{"formula": "1T-TiS2", "sg": "P-3m1", "case": "uniaxial strain ε = +2% along [11-20]", "xc": "r2SCAN+rVV10", "average volume per atom [Å^3/atom]": 19.5, "lab value": "unstrained TiS2 (P-3m1): volume 19.14 Å³/atom (diffraction)"}
{"formula": "Cu2GaAlS4", "sg": "I-4", "xc": "GGA-PBEsol", "average volume per atom [Å^3/atom]": 18.2}
{"formula": "Ti3NbAl4", "sg": "Pm", "xc": "DFT-LDA", "average volume per atom [Å^3/atom]": 15.5}
{"formula": "Hf2TaSe3Te3", "sg": "P3m1", "case": "-3% isotropic strain within the (0001) plane", "xc": "HSE06+D3(BJ)", "average volume per atom [Å^3/atom]": 23.3}